* La2Cu6P3(10-10) surface (space group P-62m), 18.5 Å thick: r2SCAN+SOC density of states within about 0.2 eV of the Fermi level 0.379 states/eV per atom
* MoB (space group I41/amd), (100) surface, 7.8 Å film: PBEsol surface energy 4.05 J/m²
* SrTiVO5 (space group C2/c), Rb_{Sr} center, substitution level 1/4: r2SCAN net spin moment of the cell 3 μB
* MnAu12Ag3 (space group P4/mmm), neutral Mn_{Au} center (site 3 of 5), relative to the pure elements, supercell of 32 atoms: PET-OMat-S (machine-learned potential) defect formation energy 0.04 eV
* Zr3Fe2Cu(101) surface (space group P4/mmm), 8.9 Å thick: WC computed band gap 0.00 eV
* Pb2Sn2Se3Te (space group Pmmm), neutral Te_{Sn} center, 32-atom supercell: LDA computed gap between filled and empty levels 0.000 eV
* ZrAuAl2(100) surface (space group Cmcm), 10.2 Å thick: rMS-RPBEl density of states within about 0.2 eV of the Fermi level 0.606 states/eV per atom
* tetragonal rutile tin(IV) oxide, Mo_{Sn} center, substitution level 1/8: DD-r2SCANH (remark: doubtful) computed widest gap near the Fermi level 1.988 eV [experiment: SnO2 (P42/mnm): band gap = 3.6 eV (n-type)]
* rock-salt ZnO (space group Fm-3m), (110) surface, 6.0 Å film: MACE-MPA-0 (machine-learned potential) surface energy 1.34 J/m²
* Ti2TaNbAl10Hg2 (space group Pmm2), close pair: PET-MAD-S 1.6 (machine-learned potential) interaction energy of the pair (negative for attraction) -0.747 eV
* Cu4MnTe4(001) surface (space group I-42m), 17.7 Å thick: HSE06 computed band gap 0.00 eV
* LaNiIn(10-10) surface (space group P-62m), 6.4 Å thick: r2SCAN density of states within about 0.2 eV of the Fermi level 0.763 states/eV per atom
* Mg2Ag5Cu (space group Pbam), Zn_{Mg} center, substitution level 1/8: optB86b-vdW (remark: doubtful: it includes the strain energy of another functional's geometry) substitution energy 0.48 eV
* rubidium bisulfide (space group P21/m): PET-MAD-S 1.6+D3(BJ) (machine-learned potential) volume 25.4 Å³ per atom
* dilead trioxide, (001) slab, around 9 Å in thickness: r2SCAN ionization potential 5.29 eV
* MgZn7S5Te3 (space group Cm), As_{S} center (site 4 of 5), substitution level 1/10: HSE06 computed widest gap near the Fermi level 1.752 eV, computed gap between filled and empty levels 0.000 eV
* Ge (space group I4/mmm): r2SCAN volume 24.2 Å³ per atom [experiment: Ge (Fd-3m): volume = 22.63 Å³/atom (298 K, diffraction)]
* Ga6SbAs5 (space group P31m), neutral As vacancy (site 1 of 2), 36-atom cell: PBEsol (remark: doubtful) net spin moment of the cell 0.226 μB, largest spin moment on one atom 0.015 μB
* BiAlO3(001) surface (space group Pcca), 19.6 Å thick: HSE06 electron affinity 3.20 eV
* CdZn5S4Se2 (space group Pm), P_{Se} center (site 1 of 2), substitution level 1/4: PBEsol computed widest gap near the Fermi level 1.303 eV, computed gap between filled and empty levels 0.000 eV
* HfFeGe (space group P4/nmm), (001) surface, 12.4 Å film: PBEsol density of states within about 0.2 eV of the Fermi level 0.421 states/eV per atom
* RuPdZnGa(110) surface (space group F-43m), 8.5 Å thick: HSE06 (remark: doubtful: it includes the strain energy of another functional's geometry) surface energy 1.75 J/m²
* Ag3Pd2Sn (space group C2): PBEsol density of states within about 0.4 eV of the Fermi level 0.360 states/eV per atom, shear modulus (Hill average) 37.24 GPa, Young's modulus (Hill average) 102.4 GPa, highest zone-centre vibration of the computed cell 195.8 cm⁻¹, energy of mixing from Pd5Sn and Ag5Sn in the R32 structure -12.37 meV/atom, Poisson's ratio (Hill average) 0.375
* Sn3BiTe4 (space group R-3m), (10-10) surface, 5.3 Å film: HSE06 work function 3.84 eV